Calculated properties

- MgCd2SSe2 (Immm): BLYP (remark: doubtful: the gap is so narrow that the bands may be inverted) mean electron effective mass 0.21 m_e
- MnP-type IrSi (Pnma, orthorhombic): DFT-PBEsol volume 14.0 Å³/atom; vs observed: volume 13.99 Å³/atom (diffraction)